Li<sub>2</sub>CoCl<sub>4</sub> (space group Cmmm, #65), -1.5% biaxial strain in the (001) plane; MACE-MPA-0 (machine-learned potential); volume: 19.3 Å³ per atom
BaSrZr<sub>2</sub>O<sub>6</sub> (space group P4/mmm, #123), +0.75% biaxial strain in the (001) plane; PET-MAD-S 1.6 (machine-learned potential); volume: 14.7 Å³ per atom
MgPb (space group Pmma, #51), +1.5% biaxial strain in the (001) plane; r²SCAN; volume: 26.0 Å³ per atom
NaLi<sub>2</sub>Sc<sub>3</sub>N<sub>3</sub>Cl<sub>3</sub> (space group Cm, #8); PBEsol; volume: 14.7 Å³ per atom
HfGe<sub>3</sub>O<sub>8</sub> (space group Cmmm, #65); SevenNet-0 (machine-learned potential); volume: 10.5 Å³ per atom
BaCaZr2O6 (space group P4/mmm); rigid-ion Morse (force field); volume: 14.4 Å³ per atom
SnPtS<sub>3</sub>Se (space group P3m1, #156), -0.8% biaxial strain in the (0001) plane; PBE+D3(BJ); volume: 21.0 Å³ per atom
Ti<sub>3</sub>Pb (space group P6<sub>3</sub>/mmc, #194), +1.2% biaxial strain in the (0001) plane; r²SCAN; volume: 18.7 Å³ per atom
carbon dioxide (space group P6<sub>2</sub>22, #180); PBE; volume: 8.2 Å³ per atom [experimental value: CO2 (Pa-3): volume = 14.82 Å³/atom (150 K, diffraction)]
Ba<sub>2</sub>LaIrO<sub>6</sub> (space group R-3, #148), +2.4% biaxial strain in the (0001) plane; PET-OMat-S (machine-learned potential); volume: 16.5 Å³ per atom
InGaAsSb (space group Pmm2, #25), +1.5% biaxial strain in the (001) plane; PBEsol; volume: 28.7 Å³ per atom
TeSe5 (space group C2), +1.5% biaxial strain in the (010) plane; PBEsol; volume: 25.8 Å³ per atom
Ti<sub>2</sub>Au<sub>3</sub>In<sub>3</sub> (space group Amm2, #38), at 3 GPa; MACE-MPA-0 (machine-learned potential); volume: 18.3 Å³ per atom
ordered ZnS<sub>0.5</sub>Se<sub>0.5</sub> (space group P3m1, #156), -2.4% biaxial strain in the (0001) plane; PBEsol; volume: 20.1 Å³ per atom
Hf<sub>2</sub>Zr<sub>5</sub>N<sub>7</sub> (space group C2/m, #12); PET-OMat-S (machine-learned potential); volume: 12.0 Å³ per atom
LiRhPtBi (space group F-43m, #216), at 6 GPa; PBEsol; volume: 15.6 Å³ per atom
B11 TiAg (space group P4/nmm), -0.75% uniaxial strain along [100]; PBEsol; volume: 16.5 Å³ per atom [experimental value: unstrained TiAg (P4/mmm): volume = 17.17 Å³/atom (diffraction)]
ordered WS<sub>0.5</sub>Se<sub>1.5</sub> (space group P3m1, #156); GFN1-xTB (tight binding); volume: 18.3 Å³ per atom
Au<sub>2</sub>CuSn (space group C2/m, #12), at 0.5 GPa; PBE; volume: 18.5 Å³ per atom
ordered Sn<sub>0.25</sub>Si<sub>0.75</sub> (space group R3m, #160), +1.5% biaxial strain in the (0001) plane; LDA; volume: 23.7 Å³ per atom
Nb2CN (space group Pmmm), +0.75% uniaxial strain along [010]; MACE-MPA-0 (machine-learned potential); volume: 11.2 Å³ per atom
HfGeSi<sub>4</sub>N<sub>8</sub> (space group I-4, #82); PET-OMat-S (machine-learned potential); volume: 11.0 Å³ per atom
cubic barium chloride, +0.75% uniaxial strain along [001]; PET-MAD-S 1.6 (machine-learned potential); volume: 33.1 Å³ per atom [experimental value: unstrained BaCl2 (Fm-3m): volume = 32.95 Å³/atom (diffraction)]
millerite (nickel(II) sulfide) (space group R3m, #160); optB86b-vdW; volume: 13.6 Å³ per atom [experimental value: volume = 13.96 Å³/atom (diffraction)]
calcite-type sodium nitrate; PET-MAD-S 1.6 (machine-learned potential); volume: 12.2 Å³ per atom [experimental value: volume = 12.50 Å³/atom (diffraction)]
Na3PS4 (space group I-43m), +3% uniaxial strain along [111]; PBEsol; volume: 20.8 Å³ per atom [experimental value: unstrained Na3PS4 (P-421c): volume = 21.44 Å³/atom (300 K, diffraction)]
PbSnO3 (space group Amm2), +1.5% biaxial strain in the (010) plane; PBE; volume: 14.5 Å³ per atom [experimental value: unstrained PbSnO3 (Fd-3m): volume = 15.39 Å³/atom (diffraction)]
CoNi<sub>4</sub>Si<sub>10</sub> (space group R-3m, #166), at 6 GPa; PBE; volume: 12.9 Å³ per atom
In<sub>2</sub>GaAlO<sub>6</sub> (space group R3, #146), -2.25% uniaxial strain along [1-100]; MACE-MPA-0 (machine-learned potential); volume: 10.9 Å³ per atom
cubic strontium titanate (space group Pm-3m, #221), at 10 GPa; rSCAN; volume: 11.4 Å³ per atom [experimental value: SrTiO3 (Pm-3m) at ambient pressure: volume = 11.85 Å³/atom (diffraction)]
PbFCl-type zirconium oxysulfide; PBEsol; volume: 13.4 Å³ per atom [experimental value: ZrOS (P213): volume = 15.40 Å³/atom (diffraction)]
W4S3Se5 (space group Cm), -1.5% biaxial strain in the (100) plane; GFN1-xTB (tight binding); volume: 17.6 Å³ per atom